First-principles data

GW (G0W0@LDA) predicts that YScInN3 (P3m1) has a theoretical E_g (direct) of 3.040 eV.

rev-vdW-DF2 gives WMoS4 (P-6m2, no. 187) a theoretical E_g (direct) of 1.538 eV. In experiments on WMoS4 (alloy, P63/mmc), the smallest direct gap is 1.92 eV (80 K, reflectance).

GW (G0W0@PBE) predicts that Y2GaInN4 (P-42m, no. 111) has a theoretical E_g (direct) of 1.015 eV.

GGA-PBEsol gives HfAl2SrO6 (R32, no. 155) a theoretical E_g (direct) of 3.830 eV.

r2SCAN meta-GGA gives LaSO (Cmce, no. 64) (+1.5% uniaxial deformation along [100]) a theoretical E_g (direct) of 2.318 eV.

HSE06@PBE predicts that monoclinic aluminum orthoniobate (C2/m, no. 12) ((100)-plane biaxial strain: +4.5%) has a theoretical E_g (direct) of 5.521 eV.

RPBE gives InSc7N8 (P2/m, no. 10) (-3.6% uniaxial deformation along [001]) a theoretical E_g (direct) of 0.263 eV.

HSE06 hybrid DFT predicts that WS2 (P63/mmc) (+2% biaxial strain in the (0001) plane, other dimensions held) has a theoretical E_g (direct) of 2.098 eV. As measured, unstrained WS2 (P63/mmc) has a smallest direct gap of 1.97 eV (spectroscopic ellipsometry).

revPBE gives GeSnO4 (P2_1/c, no. 14) a theoretical E_g (direct) of 0.796 eV.

HSE06@PBE gives beta-plumbous fluoride (under biaxial strain of +2.4% in the (001) plane, other dimensions fixed) a theoretical E_g (direct) of 5.894 eV. In the lab, unstrained PbF2 (Fm-3m) shows a band gap of 5.84 eV (298 K, reflectance).

revPBE gives a sheet of SnPtSe4 a theoretical E_g (direct) of 1.333 eV.

DFT-LDA predicts that Mo4S7Se (P3m1) (-0.5% biaxial strain in the (0001) plane) has a theoretical E_g (direct) of 1.419 eV.

PBE+D3(BJ) gives Ba2MgB6O12 (R-3) (at 4.5 GPa) a theoretical E_g (direct) of 5.881 eV.

GW (G0W0@PBEsol) predicts that Cu2InAlO4 (P-3m1) has a theoretical E_g (direct) of 2.589 eV.

PBE0 predicts that 1T-SnSSe ((0001)-plane biaxial strain: -0.5%) has a theoretical E_g (direct) of 2.728 eV.

GGA-PBEsol gives Al5N4As (I-4, no. 82) a theoretical E_g (direct) of 1.770 eV.

WC gives SiSn (P3m1, no. 156) (remark: doubtful: the gap is so narrow that the bands may be crossed or inverted) a theoretical E_g (direct) of 0.062 eV.

PW91 gives GeSi2O6 (C222, no. 21) a theoretical E_g (direct) of 4.733 eV.

PBE0@PBE gives alpha-anhydrous cadmium sulfate ((001)-plane biaxial strain: -1.5%) a theoretical E_g (direct) of 6.017 eV.

HSE06 hybrid DFT gives TiSSe (P3m1, no. 156) (with the lattice vectors of SnSSe) a theoretical E_g (direct) of 0.965 eV.

HSE06@PBE predicts that SnPI (Cm, no. 8) (+2.25% [010]/[001] shear strain) has a theoretical E_g (direct) of 1.078 eV.

LDA+U gives divanadium pentoxide (V2O5) (P-1, no. 2) a theoretical E_g (direct) of 2.142 eV. When V2O5 (Pmmn) is measured, the smallest direct gap is 2.3 eV (powder, diffuse reflectance).

GW (G0W0@PBEsol) gives 2H-silver aluminium oxide ((0001)-plane biaxial strain: +1.5%) a theoretical E_g (direct) of 3.772 eV.

GW (G0W0@LDA) gives In2AlP2As (P3m1) (at 6 GPa) a theoretical E_g (direct) of 1.324 eV.